Simulation summary

- BiSbS3 (R3m): PBE+D3(BJ) unit-cell parameter a 3.946 angstrom, unit-cell edge length c 27.28 angstrom, calculated density 5.782 g/cc, nearest-neighbor distance averaged over all atoms 2.735 angstrom, average interlayer spacing 9.095 angstrom
- In2GaAl3N6 (P31m), (10-10) surface, 4.9 Å film: MACE-MPA-0+D3(BJ) (machine-learned potential) surface formation energy 2.00 J/m²
- TaTiSi2, (010) film, about 10 Å thick (on the ordered crystal's own axes), with Nb for the outermost Ta: DFT-HSE06 WF 4.03 eV
- HfTi (No. 12): PET-OMat-S (machine-learned potential) ΔE<sub>mix</sub> vs. P63/mmc Hf and P63/mmc Ti 37.03 meV atom⁻¹
- ScNbP<sub>2</sub>Br<sub>2</sub> (No. 6), atomically thin sheet, 2-layer: DFT (LDA) (remark: doubtful) ionisation energy 5.87 eV
- InAlSSe (No. 6): MACE-MPA-0+D3(BJ) (machine-learned potential) polycrystalline shear modulus in the Voigt-Reuss-Hill approximation 18.17 GPa, Young's modulus (Voigt–Reuss–Hill average) 45.88 GPa, maximum zone-centre phonon frequency ω<sub>max</sub> of the modelled cell 418.3 cm-1, ν<sub>VRH</sub> 0.263
- cubic BP (110) surface, 6.4 Å slab: DFT-r2SCAN ionisation energy 5.97 eV
- Sn4SeS3 (Pm-3m): SevenNet-0 (machine-learned potential) maximum zone-centre phonon frequency ω<sub>max</sub> of the modelled cell 73.74 cm-1
- InGa<sub>2</sub>AsP<sub>2</sub> (No. 9): r2SCAN0 calculated energy gap 2.65 eV
- TiSiC<sub>2</sub> (No. 156), aluminum-for-titanium substitution (Al<sub>Ti</sub>), substituted fraction x = 1/9: PET-MAD-S 1.6 (machine-learned potential) substitutional energy 1.19 eV
- chalcopyrite AgAlSe2 (I-42d): HSE06@PBE calculated widest gap in the density of states around E<sub>F</sub> 2.196 eV, calculated energy of the lowest unoccupied state relative to the highest occupied state 2.196 eV [experiment: band gap = 2.55 eV]
- anatase-type ZrO2 (I41/amd), Ti substituting for Zr, 1 in 10: vdW-DF-C09 (remark: doubtful: it includes the strain energy of another functional's geometry) substitutional energy 1.15 eV